ordered LiCl0.75Br0.25 in #221 / PET-OMat-S (machine-learned potential) / lowest zone-center optical phonon frequency (negative if imaginary): 92.86 cm⁻¹
RhAlI6 in C2 / HSE06+D3 / computed direct gap Eg,dir: 2.413 eV
Rb2MnI4 in #139 / PBEsol+SOC / magnetic moment: 0.00 μB/atom
Li2Al2Se3Te in C2 / DFT (PBEsol) (remark: without LO-TO splitting) / ω_max(Γ): 371 cm⁻¹
Nb5Ni in #65, -2% biaxial strain in the (001) plane / r2SCAN meta-GGA / unit-cell edge length a: 4.480 Å / length of lattice vector b: 13.05 Å / c lattice constant: 3.376 Å / volumetric mass density: 8.803 g cm⁻³ / average distance from each atom to its closest neighbor: 2.706 Å / smallest first-neighbour distance of nickel: 2.705 Å
PbCdSnS3 in #156, -0.75% biaxial strain in the (0001) plane / HISS / computed E_gap: 0.96 eV
ZrAuAl in #216 / DFT (PBEsol) / E_f: -0.60 eV atom⁻¹
Ru2Rh in #139 / MACE-MPA-0 (machine-learned potential) / E_f: 0.06 eV atom⁻¹
ordered Hf0.5Ti0.5RuO4 in #35, on the lattice of HfZr2TiO8 / HLE17 / electronic density of states near the Fermi level (within about 0.4 eV): 0.535 states/eV per atom
AlB4N3P2 in R3m / TASK / computed E_gap: 0.87 eV
ordered In0.5Ga0.5N in #115, at 20 GPa / HSE06 hybrid DFT / computed E_gap: 1.86 eV [experiment: In0.5Ga0.5N (alloy, wurtzite, P63mc): band gap = 1.75 eV (film, 295 K, optical absorption)]
CuIn2 in #123 / HSE06 hybrid DFT / electronic density of states near the Fermi level (within about 0.2 eV): 0.312 states/eV per atom / mean carrier speed at the Fermi energy: 13.03 10⁵ m/s
Ag2AuIn in P4/mmm / DFT (PBEsol) (remark: without LO-TO splitting) / ω_max(Γ): 154 cm⁻¹
ordered Sr0.5Ca0.5HgSn in #156 / PET-OMAD-S (machine-learned potential) (remark: without LO-TO splitting) / ω_max(Γ): 167 cm⁻¹
Ge2Sn3 in R3m, +3% biaxial strain in the (0001) plane / PET-OMAD-S (machine-learned potential) / E_strained − E_unstrained: 14.93 meV atom⁻¹ / ⟨σ∥⟩ (tension positive): 2.523 GPa
Ag4CuAu3Sb4 in #121 / DFT (PBEsol) / V/N: 20.1 Å³ per atom